Rb<sub>3</sub>AsSe<sub>4</sub> (I-43m, cubic) by BEEF-vdW => lowest optical phonon at the zone centre (negative if imaginary) 38.71 cm⁻¹
PdNiSi<sub>2</sub> (Pmn2<sub>1</sub>, orthorhombic) by DFT-PBEsol => lowest optical phonon at the zone centre (negative if imaginary) 109.5 cm⁻¹, electron-phonon coupling constant λ 0.292, electrons' mean free path at 300 K 10.62 nm
stannite-type Cu<sub>2</sub>ZnGeTe<sub>4</sub> by DFT-r2SCAN => lowest optical phonon at the zone centre (negative if imaginary) 55.31 cm⁻¹, mean lattice thermal conductivity at 300 K 10.14 W/(m K), lattice thermal conductivity across the c axis at 300 K 10.67 W/(m K), lattice thermal conductivity along the c axis at 300 K 9.067 W/(m K), mean lattice thermal conductivity at 300 K with a single isotope of each element 10.41 W/(m K) [experimental value: thermal conductivity 3.8 W/(m K) (295 K, less the electrons' part, room-temperature lattice conductivity)]
ordered Ba<sub>0.5</sub>Ca<sub>0.5</sub>AgAs (P-3m1, trigonal), under biaxial strain of +2% in the (11-20) plane, other dimensions fixed by PET-MAD-S 1.6 (machine-learned potential) => lowest optical phonon at the zone centre (negative if imaginary) 57.00 cm⁻¹
ordered Ta<sub>0.5</sub>Nb<sub>0.5</sub>Pt (C2/m, monoclinic), (001) in-plane biaxial strain of +1.6% by DFT-PBEsol => lowest optical phonon at the zone centre (negative if imaginary) 69.45 cm⁻¹
Ag<sub>3</sub>TaS<sub>3</sub>Se (R3m, rhombohedral) by PET-OMat-S (machine-learned potential) => lowest optical phonon at the zone centre (negative if imaginary) 42.20 cm⁻¹, mean lattice thermal conductivity at 300 K 2.140 W/(m K), lattice thermal conductivity across the c axis at 300 K 2.073 W/(m K), lattice thermal conductivity along the c axis at 300 K 2.274 W/(m K), mean lattice thermal conductivity at 300 K with a single isotope of each element 2.146 W/(m K)
TiBiS<sub>2</sub> (P-6m2, hexagonal) by PET-OMat-S (machine-learned potential) => lowest optical phonon at the zone centre (negative if imaginary) 45.08 cm⁻¹
fluorite calcium difluoride, (110) in-plane biaxial strain of +2% by DFT-PBEsol => lowest optical phonon at the zone centre (negative if imaginary) 214.5 cm⁻¹, mean lattice thermal conductivity at 300 K 6.292 W/(m K), mean lattice thermal conductivity at 300 K with a single isotope of each element 6.312 W/(m K) [experimental value: unstrained CaF2 (Fm-3m): thermal conductivity 9.71 W/(m K) (298 K)]
SrSnSe<sub>2</sub> (R-3m, rhombohedral) by DFT-r2SCAN => lowest optical phonon at the zone centre (negative if imaginary) 38.13 cm⁻¹
CdI2-type hafnium(IV) selenide by HSE06+D3(BJ) => lowest optical phonon at the zone centre (negative if imaginary) 111.2 cm⁻¹
Y<sub>2</sub>N (R-3m, rhombohedral), in the In<sub>2</sub>N lattice by DFT-r2SCAN => lowest optical phonon at the zone centre (negative if imaginary) 44.41 cm⁻¹
PbSi8C (R3m) by DFT-PBEsol => lowest optical phonon at the zone centre (negative if imaginary) 33.49 cm⁻¹
TaPt (P4/nmm, tetragonal), (100) in-plane biaxial strain of +1.5% by DFT-r2SCAN => lowest optical phonon at the zone centre (negative if imaginary) 108.3 cm⁻¹
BaZnInSn (R3m, rhombohedral) by PET-OMat-S (machine-learned potential) => lowest optical phonon at the zone centre (negative if imaginary) 53.58 cm⁻¹
Mg4RhAu (P4/mmm) by PET-OMAD-S (machine-learned potential) => lowest optical phonon at the zone centre (negative if imaginary) 50.74 cm⁻¹
ordered In<sub>0.5</sub>Ga<sub>0.25</sub>Al<sub>0.25</sub>Sb<sub>0.75</sub>As<sub>0.25</sub> (P1, triclinic) by PET-MAD-S 1.6 (machine-learned potential) => lowest optical phonon at the zone centre (negative if imaginary) 51.70 cm⁻¹